Simulation summary

r²SCAN gives Al₀.₆₇Sc₀.₃₃N (wurtzite), Ga content 8.33% of cation sites ((0001) film at +2% biaxial strain, one quasi-random Al28Sc16Ga4N48 cell) (remark: the same calculation in HSE06 missed its lab check) a calculated band-gap energy (counting any defect levels) of 3.26 eV.
PBEsol gives m-phase Hf₀.₅Zr₀.₅O₂ (P21/c) with a germanium content of 6.25% of all cations (clamped to the polar phase's (111) plane at 0% biaxial strain, in its own lowest orientation, one quasi-random Hf15Zr15Ge2O64 cell) (remark: not checked against measurements; the monoclinic phase is strongly distorted) a calculated band-gap energy (counting any defect levels) of 3.81 eV.
HSE06 on r2SCAN+rVV10 geometries gives HfO₂:(V,N) in the polar Pca2₁ phase, 6.25% cation-site V and 3.12% anion-site N (stress-free, one quasi-random Hf30V2O62N2 cell) (remark: not checked against measurements) a calculated band-gap energy (counting any defect levels) of 3.69 eV.
HSE06 on r2SCAN+rVV10 geometries gives Al-doped polar orthorhombic (Pca2_1) HfO₂ with Al on 6.25% of cation sites, compensating vacancies on 1.56% and uncompensated vacancies on 1.56% of the O sites (stress-free, one quasi-random Hf30Al2O62 cell, uniform polarization reversal through the tetragonal structure) (remark: the tetragonal structure is distorted) a calculated band-gap energy (at the transition state) of 2.10 eV.
HSE06 on r2SCAN+rVV10 geometries predicts that Zn and Nb co-doped wurtzite GaN (25% and 12.5% of cation sites, respectively) (stress-free, one quasi-random Ga30Zn12Nb6N48 cell, uniform polarization reversal through the layered hexagonal structure) has a calculated band-gap energy (at the transition state) of 2.05 eV.
LDA predicts that Ruddlesden-Popper Sr2TiO4 with 1 Pb for Sr in 4 formula units (stress-free, space group Cm) (remark: not checked against measurements) has a calculated band-gap energy of 1.01 eV.
r2SCAN+rVV10 gives vacancy-compensated Sr-doped Pca2₁ ZrO₂, Sr on 6.25% of cation sites and vacancies on 3.12% of O sites ((001) film at +2% biaxial strain, one quasi-random Zr30Sr2O62 cell) (remark: not checked against measurements) a calculated band-gap energy (counting any defect levels) of 3.85 eV.
HSE06 gives Zn and Hf co-doped wurtzite Al₀.₇₅Sc₀.₂₅N (4.17% and 4.17% of cation sites, respectively) (stress-free, one quasi-random Al32Sc12Hf2Zn2N48 cell) (remark: this method missed its lab check) a calculated band-gap energy (counting any defect levels) of 4.15 eV.
LDA predicts that tetragonal P42/nmc ZrO₂ with Al and Ta substituting 6.25% and 6.25% of the cations, respectively (clamped to the polar phase's (001) plane at 0% biaxial strain, in its own lowest orientation, one quasi-random Zr28Al2Ta2O64 cell) (remark: not checked against measurements; the tetragonal cell is distorted, and is tetragonal only on average) has a calculated band-gap energy (counting any defect levels) of 3.76 eV.
LDA gives monoclinic P21/c ZrO₂ with 9.38% cation-site Mg doping and 4.69% of O sites vacant for charge compensation (stress-free, one quasi-random Zr29Mg3O61 cell) (remark: not checked against measurements) a calculated band-gap energy (counting any defect levels) of 3.51 eV.
HSE06 on r2SCAN+rVV10 geometries gives vacancy-compensated Ca-doped Pca2₁ HfO₂, Ca on 3.12% of cation sites and vacancies on 1.56% of O sites ((111) film at 0% biaxial strain, one quasi-random Hf31CaO63 cell) (remark: not checked against measurements) a calculated band-gap energy (counting any defect levels) of 5.21 eV.
HSE06 predicts that vacancy-compensated Y-doped Pca2₁ Hf₀.₅Zr₀.₅O₂, Y on 12.5% of cation sites and vacancies on 3.12% of O sites (stress-free, one quasi-random Hf14Zr14Y4O62 cell) (remark: not checked against measurements) has a calculated band-gap energy (counting any defect levels) of 5.36 eV.
r²SCAN gives Ge-doped antipolar orthorhombic Pbca ZrO₂ with 6.25% of the cation sites occupied by Ge (clamped to the polar phase's (001) plane at -1% biaxial strain, in its own lowest orientation, one quasi-random Zr30Ge2O64 cell) (remark: not checked against measurements) a calculated band-gap energy (counting any defect levels) of 3.84 eV.
HSE06 predicts that ZrO₂:Sn (Pca2₁, Sn on 18.8% of cation sites) (stress-free, one quasi-random Zr26Sn6O64 cell) (remark: not checked against measurements) has a calculated band-gap energy (counting any defect levels) of 5.36 eV.
HSE06 on r2SCAN+rVV10 geometries gives GaN (wurtzite), Yb content 25% of cation sites (stress-free, one quasi-random Ga36Yb12N48 cell) (remark: this method missed its lab check; 4f levels left out) a calculated band-gap energy (counting any defect levels) of 3.18 eV.
HSE06 on r2SCAN+rVV10 geometries predicts that a parallel bilayer of InSe in AbbA BccB stacking (at -1% biaxial strain, sites lettered from the bottom, anions in capitals) (remark: not checked against measurements) has a calculated band-gap energy of 2.06 eV.
HSE06 on r2SCAN+rVV10 geometries predicts that vacancy-compensated Sc-doped Pca2₁ Hf₀.₅Zr₀.₅O₂, Sc on 6.25% of cation sites and vacancies on 1.56% of O sites (stress-free, one quasi-random Hf15Zr15Sc2O63 cell, uniform polarization reversal with oxygen crossing the cation planes, through Pbcm) has a calculated band-gap energy (at the transition state) of 4.90 eV.
PBEsol gives wurtzite AlN with La on 8.33% of the cation sites, with the dopants filling whole columns along c (stress-free, Al44La4N48 cell) (remark: the same calculation in HSE06 missed its lab check) a calculated band-gap energy (counting any defect levels) of 3.11 eV.
HSE06 on r2SCAN+rVV10 geometries gives zb-Ga₀.₇₅Sc₀.₂₅N:La with La on 16.7% of cation sites (stress-free, one quasi-random Ga28Sc12La8N48 cell) (remark: this method missed its lab check) a calculated band-gap energy (counting any defect levels) of 2.78 eV.
G0W0@PBEsol on r2SCAN+rVV10 geometries gives germanium oxide (GeO₂) [#141] (remark: not checked against measurements) a calculated band-gap energy of 5.11 eV. In the lab, GeO2 (rutile, P42/mnm) shows a band gap of 4.68 eV (10 K, optical absorption).
HSE06 on r2SCAN+rVV10 geometries gives HfO₂:Ti (Pca2₁, Ti on 6.25% of cation sites) ((111) film at -3% biaxial strain, one quasi-random Hf30Ti2O64 cell, uniform polarization reversal through the tetragonal structure) a calculated band-gap energy (at the transition state) of 4.62 eV.
HSE06 gives wurtzite AlN with Be on 12.5% of the cation sites and Si on 12.5% of the cation sites (stress-free, one quasi-random Al36Be6Si6N48 cell) (remark: this method missed its lab check) a calculated band-gap energy (counting any defect levels) of 4.97 eV.
HSE06 on r2SCAN+rVV10 geometries gives layered hexagonal (held flat) AlN with Er on 50% of the cation sites (stress-free, one quasi-random Al24Er24N48 cell) (remark: this method missed its lab check; 4f levels left out) a calculated band-gap energy (counting any defect levels) of 2.18 eV.
HSE06 on r2SCAN+rVV10 geometries gives a bilayer of WSSe (S-W-Se from the bottom) on MoSSe (S-Mo-Se from the bottom) in AbA CbC stacking (sites lettered from the bottom, anions in capitals, strained to a common lattice) (remark: not checked against measurements) a calculated band-gap energy of 1.61 eV.
DD-PBE0 on r2SCAN+rVV10 geometries predicts that a perovskite SrTiO₃ supercell of 4 formula units with 1 Ti replaced by Sc and 1 H added interstitially (lowest arrangement found, stress-free, space group P1) (remark: not checked against measurements) has a calculated band-gap energy of 3.63 eV.
HSE06 on r2SCAN+rVV10 geometries predicts that the 180° domain wall on the (314̄0) plane in wurtzite AlN (an IDB* with a kink every 3½ cells, whose step moves those kinks, at +5% biaxial strain across the polar axis) (remark: not checked against measurements; small changes of the gap are unreliable) has a calculated band-gap energy (of a single domain, on the supercell's k-mesh) of 4.60 eV, a calculated band-gap energy (with the walls, on the supercell's k-mesh) of 4.51 eV, a valence-band edge shift with respect to the single domain of 0.06 eV and a change in conduction band minimum from the single-domain value of -0.03 eV.
HSE06 on r2SCAN+rVV10 geometries gives zinc blende GaN with Be on 18.8% of the cation sites and compensating vacancies on 6.25% of the N sites (stress-free, one quasi-random Ga39Be9N45 cell) (remark: this method missed its lab check) a calculated band-gap energy (counting any defect levels) of 2.27 eV.
HSE06 on r2SCAN+rVV10 geometries predicts that vacancy-compensated Ca-doped Pca2₁ ZrO₂, Ca on 3.12% of cation sites and vacancies on 1.56% of O sites ((001) film at -2% biaxial strain, one quasi-random Zr31CaO63 cell, lowest unconstrained path found for polarization reversal in 32 formula units) has a calculated band-gap energy (at the transition state) of 5.49 eV.
HSE06 on r2SCAN+rVV10 geometries predicts that h-BN-like Al₀.₇₅Sc₀.₂₅N with 6.25% Hf and 2.08% compensating vacancies on the cation sublattice, constrained to be planar (stress-free, one quasi-random Al32Sc12Hf3N48 cell) (remark: this method missed its lab check) has a calculated band-gap energy (counting any defect levels) of 2.92 eV.
HSE06 on r2SCAN+rVV10 geometries predicts that vacancy-compensated Dy-doped Pca2₁ HfO₂, Dy on 6.25% of cation sites and vacancies on 1.56% of O sites (stress-free, one quasi-random Hf30Dy2O63 cell, uniform polarization reversal through the tetragonal structure) (remark: the tetragonal structure is distorted; 4f levels left out) has a calculated band-gap energy (at the transition state) of 5.47 eV.
HSE06 on r2SCAN+rVV10 geometries gives vacancy-compensated N-doped tetragonal ZrO₂ (P42/nmc), with N on 3.12% of anion sites and vacancies on 1.56% of O sites (clamped to the polar phase's (111) plane at -2% biaxial strain, in its own lowest orientation, Zr32O61N2 cell) (remark: not checked against measurements) a calculated band-gap energy (counting any defect levels) of 4.97 eV.
HSE06 gives wurtzite Al₀.₆₇Sc₀.₃₃N:Mg (12.5% of cation sites) with compensating N vacancies (4.17% of N sites) (stress-free, one quasi-random Al26Sc16Mg6N46 cell) (remark: this method missed its lab check) a calculated band-gap energy (counting any defect levels) of 2.48 eV.